* ZnGeN2 (zinc germanium dinitride) [R3m], in the ZnSiN2 lattice: GGA-PBEsol (remark: without LO-TO splitting) ω_max(Γ) 850 cm-1 [measured: unstrained ZnGeN2 (Pna21): highest zone-centre phonon = 785.9 cm⁻¹ (single crystal, polarized micro-Raman)]
* Sc4NOCl4, nanosheet: GGA-PBE electronic density of states near the Fermi level (within about 0.2 eV) 0.262 states/eV per atom
* FeCo4Ni [P3m1]: SevenNet-0 (machine-learned potential) heat of formation 0.05 eV/atom
* Eu2AgCuAs2 [P-6m2], in the Eu2AgCuP2 lattice: GGA-PBE net magnetic moment μ 2.34 μ_B/atom
* Ni4Ag5Sn3 [P3m1], under 1.5 GPa: GGA-PBEsol V/N 15.4 Å^3/atom
* B1 magnesium selenide: GGA-PBE calculated band gap 1.75 eV [measured: MgSe (zincblende, F-43m): band gap = 4.0 eV]
* zinc blende aluminium arsenide [F-43m], under uniaxial strain of +1.2% in the [001] direction: GFN1-xTB (tight binding) V/N 21.8 Å^3/atom [measured: unstrained AlAs (F-43m): volume = 22.67 Å³/atom (diffraction)]
* GeSi2N4 [Imma], under uniaxial strain of +2.4% in the [100] direction: GGA-PBEsol strain energy 8.082 meV/atom, uniaxial tensile stress (negative in compression) 12.17 GPa
* alpha-quartz SiO2 [P3221], at 1.5 GPa: SevenNet-l3i5 (machine-learned potential) V/N 12.8 Å^3/atom [measured: SiO2 (P3221) at ambient pressure: volume = 13.03 Å³/atom (diffraction)]
* BaGeSi [R3m]: PET-OMAD-S (machine-learned potential) VRH shear modulus G 29.70 GPa, Young's modulus (Voigt–Reuss–Hill average) 73.24 GPa, C11 79.15 GPa, C12 24.62 GPa, C13 23.73 GPa, C33 113.5 GPa
* Y2MnIrPb2 [P-4m2], in the Y2MnCoPb2 lattice: GGA-PBEsol Fermi-level density of states 1.068 states/eV per atom, DOS spin polarization near E_F 18.55 %, maximum site-projected spin moment 3.342 Bohr magnetons
* TiMoCSn [Pmm2], under 3 GPa: GGA-PBEsol electronic density of states near the Fermi level (within about 0.2 eV) 1.022 states/eV per atom
* Ti2Sn [P63/mmc], at 2.5 GPa: GGA-PBEsol volumetric strain -1.865 %
* SnGe [P63mc]: r²SCAN V/N 28.8 Å^3/atom
* HfS2, sheet: r²SCAN ionization potential (IP) 6.75 eV
* CeB3C3 [R3m], -3% biaxial strain parallel to (0001): GGA-PBEsol (remark: doubtful) electronic density of states near the Fermi level (within about 0.2 eV) 0.458 states/eV per atom
* InAlZnO4 [R3m]: DFT-LDA effective mass of electrons 0.26 mₑ
* Mn6SnBi [P-6m2], -3% biaxial strain parallel to (11-20): r²SCAN net magnetic moment μ 1.64 μ_B/atom
* Hf3TiO8 [P-4m2], under 12 GPa: GGA-PBE effective mass of electrons 1.27 mₑ
* CaMnSSe [Cm], +1.6% uniaxial strain along [100]: GGA-PBEsol longest Se bond length in the first coordination shell 2.912 Å, mean transverse normal strain -0.485 %
* Zr3Si5C8 [P3m1], under uniaxial strain of +1% in the [0001] direction: HSE calculated band gap 1.47 eV
* TaSnS3Se, sheet, +1% biaxial strain in its plane: DFT-LDA calculated band gap 0.00 eV
* PtNi2PdGe2Si2 [Pm]: PET-OMat-S (machine-learned potential) VRH shear modulus G 55.59 GPa, Young's modulus (Voigt–Reuss–Hill average) 147.6 GPa, Poisson's ratio (Voigt–Reuss–Hill average) 0.328, longitudinal wave speed c_L in a polycrystal 4.936 km s⁻¹, speed of sound (shear waves, polycrystal) 2.498 km s⁻¹, Debye temperature from elastic constants 342.3 K
* Ta3Al3C5 [P63/mmc], -0.5% uniaxial strain along [1-100]: MACE-MPA-0 (machine-learned potential) strain energy 0.342 meV/atom, uniaxial tensile stress (negative in compression) -1.938 GPa